crystal  symmetry  system  experimental value  method  remark  result
Co1 Mn1 Ni6  P4/mmm, #123  -  -  revPBE  -  theoretical band gap 0.00 eV
Mo1 Pt2 Si3  Pmc21, #26  +1% [100] uniaxial strain  -  PET-OMat-S (machine-learned potential)  -  energy relative to the unstrained cell 0.840 meV/atom; uniaxial stress, positive in tension 1.818 GPa
S1 Te2 Y2  R-3m, #166  -  -  MACE-MPA-0+D3(BJ) (machine-learned potential)  -  energy of formation -1.53 eV per atom
S1 Se1 Sn1  -  free-standing 2D crystal  -  HSE06  -  theoretical smallest direct gap 2.216 eV
Ge1 O4 Si1  P321, #150  -  -  PBE0  -  theoretical band gap 6.64 eV
C1 N1 Zr2  Pnnm, #58  -  -  SCAN  doubtful: it includes the strain energy of another functional's geometry  energy relative to the Pm order 4.418 meV/atom
Mg1 O3 Zn2  Cm, #8  +1.2% equibiaxial strain in (100)  -  PBEsol  -  mean electron mass 0.21 electron masses
B3 Ga4 P7  Cm, #8  -  -  GLLB-SC  -  mean electron mass 0.34 electron masses
hexagonal diamond Si  P63/mmc, #194  +0.5% equibiaxial strain in (10-10)  unstrained Si (4-layer polytype, P63/mmc): highest zone-centre phonon 516 cm⁻¹ (powder, Raman at room temperature)  PBEsol  without LO-TO splitting  top optical phonon 501 cm⁻¹
CaCu5-type LaCo5  -  -  ordered moment 1.6 μB (for Co, 293 K, time-of-flight neutron powder diffraction)  PBEsol  -  density of states within about 0.2 eV of the Fermi level 1.651 states/eV per atom; spin polarisation near the Fermi level -80.43 %; largest spin moment on one atom 1.581 μB
Ge2 S1 Se1  P4/nmm, #129  -  -  PET-MAD-S 1.6 (machine-learned potential)  -  lowest optical phonon at the zone centre (negative if imaginary) -132.8 cm⁻¹
Si4C3Ge  Cm  -  -  PBEsol  -  shortest distance from Si to its first shell of neighbours 1.894 Å; longest distance from Si to its first shell of neighbours 2.090 Å